Calculated properties

antifluorite Rb2S (Fm-3m) (at 2 GPa) was studied in PBEsol, where its volume equals 34 Å³/atom. In experiments on Rb2S (Fm-3m) at ambient pressure, the volume is 37.31 Å³/atom (diffraction).

Within PBEsol, Au1 Bi1 In1 (P4/nmm, #129) is found to have a volume of 26 Å³/atom.

CuAu-ordered Ga2PAs (P-4m2) was studied in GFN1-xTB (tight binding), where its volume equals 23 Å³/atom.

Sc2AlC2 (I4/mmm) was studied in PET-OMAD-S (machine-learned potential), where its volume equals 14 Å³/atom.

Within SevenNet-l3i5 (machine-learned potential), fluorite-type AuAl2 is found to have a volume of 19 Å³/atom. In the lab, it shows a volume of 18.00 Å³/atom (diffraction).

Within PET-OMAD-S (machine-learned potential), AuCu3-type ScIn3 is found to have a volume of 22 Å³/atom. Measurements on it find a volume of 22.18 Å³/atom (diffraction).

TiCd (P4/nmm) was studied in PBE, where its volume equals 19 Å³/atom. In experiments on it, the volume is 18.88 Å³/atom (diffraction).

Within PET-OMat-S (machine-learned potential), KO3Br (R3m) (remark: doubtful: it relaxed to a cell whose proportions differ from the given one's by over 8%) is found to have a volume of 19 Å³/atom. Measurements on it find a volume of 16.95 Å³/atom (diffraction).

W2NbCN2 (P3m1) was studied in PET-OMat-S (machine-learned potential), where its volume equals 11 Å³/atom.

Rb6 Se1 Te2 (Immm, #71) was studied in LDA, where its volume equals 44 Å³/atom.

Within LDA, hcp Hf is found to have a volume of 21 Å³/atom. Experimentally, Hf (P63/mmc) has a volume of 22.38 Å³/atom (diffraction).

Within WC, ordered ZnTe0.25S0.75 (P-43m, #215) is found to have a volume of 22 Å³/atom.